DFT results

formula	symmetry	system	method	result	experiment
rosiaite-type SrSb2O6	-	-	MS2	theoretical band gap 3.41 eV	band gap 5.0 eV (powder, optical)
CrNaP2S7	C2	under biaxial strain of +1.2% in the (001) plane	GGA-PBE	volume 25.3 Å³ per atom	-
Cu2KBN2	I4/mmm	-	PET-OMAD-S (machine-learned potential)	lowest optical phonon at the zone centre (negative if imaginary) -107.4 cm⁻¹	-
Cu4ScY3	Im-3m	under biaxial strain of +0.5% in the (111) plane	GGA-PBEsol	density of states within about 0.2 eV of the Fermi level 0.639 states/eV per atom; energy relative to the unstrained cell 0.395 meV/atom; mean in-plane stress, positive in tension 0.739 GPa	-